Simulation summary

Within r²SCAN+DMFT at 600 K, pyrite-type ruthenium dioxide (remark: with mostly assumed scattering) is found to have an electronic contribution to the thermal conductivity of the paramagnetic phase at 600 K (DMFT) of 15.3 W/m·K.
Within r²SCAN, In₇HfO₁₂ [R3̄] is found to have an intrinsic resistivity at 300 K of 20 μΩ-cm.
Within Boltzmann equation in r²SCAN, HfSn2O6 [Pnnm] (temperature: 300, grain: 20) is found to have a r2SCAN BTE lattice thermal conductivity at 300 K, averaged over x, y and z of 25.61 W/m·K, a lattice thermal conductivity along the least conductive direction at 300 K (BTE, r2SCAN) of 16.92 W/m·K, a ratio of maximum to minimum directional lattice thermal conductivity at 300 K from the Boltzmann transport equation with the r2SCAN functional of 2.34, a mean ratio of phonon line width to phonon frequency at 300 K (DFT-BTE, r2SCAN) of 0.90 %, a coherence fraction κC/(κP + κC) at 300 K from r2SCAN BTE calculations of 2.00 % and an average lattice thermal conductivity at 300 K for a grain size of 20 nm (r2SCAN) of 7.6 W/m·K.
Tl₂Hg₄GaCl₉ [P1̄] was studied in HSEsol, where its ΔHf equals -0.9 eV/atom.
Pb2Bi2Te2Se2S [P-3m1] was studied in HSE06+D3, where its magnetic moment per atom equals 0.0 μB per atom.
The (101) surface of BeSiS3 [P42/mnm] was studied in r²SCAN, where its IP equals 6.6 eV.
thallium selenite [P3̄] was studied in HSE06, where its computed smallest direct band-gap energy Eg,dir equals 3.37 eV.
Rb₄Hf₄Ge₃O₁₆ [P1] was studied in r²SCANh, where its computed smallest direct band-gap energy Eg,dir equals 4.68 eV, its density equals 4.52 g/cm3 and its E_compound − E_competing phases equals 31 meV per atom.
Ca₂Ru₂O₇ [P2₁] was studied in r²SCAN, with HSE06's ε∞, where its max. Gamma-point phonon frequency (incl. LO/TO splitting) equals 840 cm⁻¹ and its largest principal refractive index equals 2.73.
SbP [Cmc21] was studied in HSE06 with spin-orbit coupling, where its computed band gap equals 0.6 eV.
Within r²SCAN, Ti₃VB₆ [Amm2] (spin-orbit: if heavy) is found to have a lowest principal value of ρe-ph at 300 K from r2SCAN with any correction for spin-orbit interaction of 10.57 μΩ-cm, a ratio of worst-direction to best-direction resistivity in r2SCAN, after any SOC correction of 1.98, a ρph(77 K) from Ziman's formula (r2SCAN, with any SOC correction) of 0.53 μΩ-cm, a phonon-limited TCR at 300 K of 0.517 % per K, a Drude relaxation time at 300 K (r2SCAN, with any spin-orbit correction) of 25.5 fs and a ħω_p (r2SCAN, incl. any SOC correction) of 3.50 eV.
MgAl₂SiP₄ [I4̄] (temperature: 300) was studied in r²SCAN+rVV10, where its phonon thermal conductivity κph in the direction where it is highest, from the Boltzmann equation with r2SCAN at 300 K equals 45.13 W/m·K, its isotopically pure average lattice thermal conductivity at 300 K (r2SCAN, BTE) equals 43.86 W/m·K, its r2SCAN BTE 4ph share of heat-carrying phonon scattering at T = 300 K equals 7.4 %, its phonon mean free path at which the normalized cumulative κL reaches 0.5 (BTE with r2SCAN, T = 300 K) equals 234.0 nm, its BTE-calculated LTC along the a axis at 300 K using r2SCAN equals 45.13 W/m·K and its κph(300 K) parallel to b from the Peierls–Boltzmann equation at the r²SCAN level equals 45.13 W/m·K.
Within r²SCAN, Sc₃PtAu₂Si₂Sb [Imm2] is found to have an average volume per atom of 20 A^3/atom.
Within HSE06, BeCdGe2P4 [I-4] is found to have an average volume per atom of 20 A^3/atom.
Mg₄PdAu₃ [Im3̄m] was studied in r²SCAN, where its density equals 9.69 g/cm3, its E_compound − E_competing phases equals 3 meV per atom, its cohesive energy Ec equals 3.29 eV/atom and its total DOS at the Fermi energy equals 0.25 per eV per atom.
CoFeO₂(OH)₂(100) surface [C2/m] was studied in r²SCAN+rVV10, where its surface energy per unit area equals 0.6 J/m2.
Within r²SCAN, the (110) surface of Ni4H3 [Cmmm] is found to have a surface energy per unit area of 1.4 J/m2.
Within anisotropic Eliashberg theory in r²SCAN, Zr₅N₄ [Cmmm] is found to have a superconducting transition temperature from anisotropic Eliashberg theory with the r2SCAN functional of 15.9 K.
Within G0W0 with spin-orbit coupling, MgI2 [P42/mnm] is found to have a computed band gap of 4.1 eV.
ScZrMoTc₃ [R3m] (spin-orbit: if heavy) was studied in linear response in r²SCAN, where its total EPC strength equals 0.89.
Within r²SCAN, SnWO4 [Pnna] is found to have an average volume per atom of 14 A^3/atom. In the lab, it shows a volume of 13.65 Å³/atom (diffraction).
MgTa₂N₃ [P6₃/mcm] (gap: HSE06, wavelength: 248, period: 100, width: 30, height: 150) was studied in an index that was given by hand (remark: with an index that was given by hand), where its wire-grid PER at 248 nm equals 47.1 dB, its transmission of the wire grid at 248 nm equals 42 %, its thin-film refractive index (n) at λ = 248 nm equals 2.66 and its film k at 248 nm equals 1.58.
Within r²SCAN, MgPd₃O₇ [P1̄] is found to have an average volume per atom of 11 A^3/atom.
antimony telluride [Pnma] (temperature: 600, carriers: electrons, doping: 19) was studied in phonons at Γ and the response to a field (r²SCAN+rVV10), where its AMSET input static dielectric constant ε0 equals 64.1 and its effective polar phonon energy equals 14 meV.
Within r²SCAN+rVV10, ScSbTe₃ [R3m] is found to have a magnetic moment per atom of 0.0 μB per atom.
Within r²SCAN, Mg₆ZnBe₅Si₆O₂₄ [P1] is found to have an average volume per atom of 11 A^3/atom.
Within r²SCANh, of the electrons alone, at long wavelengths, BeTiO3 [R-3] is found to have a n_max − n_min of 0.359 and a n of 2.079.
Sr7LaBi6Br2 [P4/mmm] was studied in r²SCAN+rVV10, where its modulus of rigidity equals 13 GPa and its Young's modulus equals 35 GPa.
WRh [P4/mmm] was studied in r²SCAN, where its density equals 16.28 g/cm3, its E_compound − E_competing phases equals 40 meV per atom, its cohesive energy Ec equals 6.86 eV/atom and its total DOS at the Fermi energy equals 0.44 per eV per atom.
NaCu3Re6Te3S8 [R-3c] was studied in r²SCAN, where its average volume per atom equals 24 A^3/atom.
Within r²SCAN+rVV10, Ge2As2Se [Cmc21] is found to have a ΔHf of -0.1 eV/atom.
Within Boltzmann transport with scattering in proportion to the density of states (r²SCAN's bands fitted to HSE06's, with spin-orbit coupling), RbNbSe₃ [P2₁2₁2₁] (temperature: 600, bands: hse06, doping: 19) is found to have a thermopower at n = 10¹⁹ cm⁻³ and T = 600 K with a scattering rate proportional to the density of states of -422 uV/K and a p-type Seebeck coefficient S (10¹⁹ cm⁻³, 600 K, DOS-proportional scattering) of 384 uV/K.